Calculated properties

[DFT-LDA] Sn in Pm-3m (remark: doubtful): mean density of states in a window of roughly ±0.2 eV centred on EF = 0.577 states/eV per atom, Fermi-surface average of vF = 13.37 10⁵ m/s
[DFT-LDA] B2 CdCa in Pm-3m, on the lattice of CaIn: mean density of states in a window of roughly ±0.2 eV centred on EF = 0.627 states/eV per atom, Fermi-surface average of vF = 7.044 10⁵ m/s
[DFT-LDA] ScTeCl, ultrathin sheet, +3.6% uniaxial strain in its plane, at right angles to a shortest lattice vector, other dimensions held: mean distance to the closest neighbouring atom = 2.415 angstrom, thickness between the outermost atoms = 5.515 angstrom, smallest first-neighbour distance of tellurium = 2.781 angstrom, longest Te bond length in the first coordination shell = 2.787 angstrom
[MACE-MPA-0 (machine-learned potential)] CrLiS2 in C2/m: average volume per atom = 16.0 A^3/atom [measured: CrLiS2 (P-3m1): volume 15.57 Å³/atom (diffraction)]
[PBE+D3(BJ)] CdCl2-type MgCl2, at 1 GPa: lowest Γ-point phonon frequency excluding acoustic modes (imaginary reported as negative) = 162.2 cm⁻¹, average electronic part of the relative permittivity = 2.959, static refractive index n(0) averaged over directions = 1.720, birefringence n∥ − n⊥ relative to the optic axis = -0.059 [measured: MgCl2 (R-3m) at ambient pressure: refractive index 1.675 (at 589 nm)]
[WC] Zn2CdCuO4 in Amm2 (remark: doubtful: it includes the strain energy of another functional's geometry): enthalpy of formation = -1.11 eV atom⁻¹
[GGA-PBE] Ga2Te5 in I4/m: lowest Γ-point phonon frequency excluding acoustic modes (imaginary reported as negative) = 58.80 cm⁻¹, average electronic part of the relative permittivity = 13.85, static refractive index n(0) averaged over directions = 3.721
[r²SCAN] Ni (remark: doubtful: the average over energy may be far from the value at the Fermi level itself, and can even change the other way): mean density of states in a window of roughly ±0.4 eV centred on EF = 2.115 states/eV per atom
[GGA-PBE] NbTa2C3 in C2/m: average volume per atom = 11.2 A^3/atom
[PET-OMAD-S (machine-learned potential)] Al2Sc in Fd-3m, on the lattice of YAl2: B0 = 56 GPa
[GGA-PBEsol] cubic KCdF3 in Pm-3m: calculated minimum vertical band gap = 4.648 eV
[SevenNet-l3i5 (machine-learned potential)] NiCo8Fe2Mn in Cmm2: lowest Γ-point phonon frequency excluding acoustic modes (imaginary reported as negative) = 100.3 cm⁻¹
[GGA-PBEsol] CrLuAsS in P4/nmm: calculated bandgap energy = 0.00 eV
[PET-OMat-S (machine-learned potential)] Pt3Co2Fe2 in I4mm: elastic modulus C44 = 96.70 GPa
[WC] Cd2CaAs2 in P-3m1, -1.5% biaxial strain in the (0001) plane: lowest Γ-point phonon frequency excluding acoustic modes (imaginary reported as negative) = 70.18 cm⁻¹
[r²SCAN] In2BeP2S in P-6m2: enthalpy of formation = -0.16 eV atom⁻¹
[DFT-LDA] MgBe2P2 in P-3m1 (remark: without LO-TO splitting): highest-frequency Γ mode without LO–TO splitting = 531 cm⁻¹
[PBE+U] cubic VSrO3 in Pm-3m, at 12 GPa: calculated bandgap energy = 0.00 eV
[r2SCAN+rVV10] ScLaO3 in P3m1: electron effective mass m* = 1.00 m₀
[DFT-LDA] TaVSe5 in I4mm, at 3 GPa: average volume per atom = 33.1 A^3/atom
[HSE] MnSe in I-4m2, +2% biaxial strain in the (110) plane, other dimensions held: net spin moment = 0.00 Bohr magnetons per atom
[r²SCAN] LaYSc2O6 in P4/mmm: calculated minimum vertical band gap = 3.032 eV
[GGA-PBE] MnFe2 in P-3m1, -3% biaxial strain in the (0001) plane: average volume per atom = 10.0 A^3/atom
[SevenNet-0+D3(BJ) (machine-learned potential)] TaLuO4 in P2_1: lowest Γ-point phonon frequency excluding acoustic modes (imaginary reported as negative) = 97.66 cm⁻¹
[GGA-PBE] SnZrHfS6 in P3m1, at 2 GPa: mean density of states in a window of roughly ±0.2 eV centred on EF = 0.397 states/eV per atom
[GGA-PBE] MoP in P-6m2, +1.2% biaxial strain in the (0001) plane (remark: without LO-TO splitting): highest-frequency Γ mode without LO–TO splitting = 393 cm⁻¹ [measured: unstrained MoP (P-6m2): highest zone-centre phonon 409 cm⁻¹ (single crystal, Raman at room temperature)]
[r²SCAN] BiTiLaO6 in P312: calculated bandgap energy = 2.01 eV
[HSE] half-Heusler BiNiSc: calculated minimum vertical band gap = 1.364 eV
[DFT-LDA] CuRbF3 in Pm-3m, on the lattice of RbFeF3: mean density of states in a window of roughly ±0.4 eV centred on EF = 0.357 states/eV per atom
[GGA-PBE] MnGe4Se2Te3 in I4mm, +2% uniaxial strain along [001]: mean transverse strain ε_trans = -0.158 %
[MACE-MPA-0 (machine-learned potential)] ordered HfGa0.75Al0.25 in Pmmm: lowest Γ-point phonon frequency excluding acoustic modes (imaginary reported as negative) = 23.06 cm⁻¹
[GGA-PBE] NaLiC2 in C2/c, -1.5% biaxial strain in the (001) plane: a-axis length = 6.344 angstrom, b lattice parameter = 6.103 angstrom, unit cell dimension c = 6.213 angstrom, volumetric mass density = 1.511 g cm⁻³, mean distance to the closest neighbouring atom = 1.812 angstrom, smallest first-neighbour distance of lithium = 2.202 angstrom